First-principles data

ordered Ge0.5Si0.5O2 (Pc, No. 7), uniaxial strain ∥ [010]: +1.5%, transverse dimensions constant; HSE06@PBE; theoretical direct gap Eg,dir: 6.179 eV
ordered Cd0.5Zn0.5O (P3m1, No. 156); PBE+U; theoretical direct gap Eg,dir: 0.201 eV
cubic ZnTe; PBE+SOC; theoretical direct gap Eg,dir: 0.798 eV [measured: band gap 2.39 eV (2 K)]
InYO3 (P3m1), on the lattice of LaYO3; HSE06@PBE; theoretical direct gap Eg,dir: 2.454 eV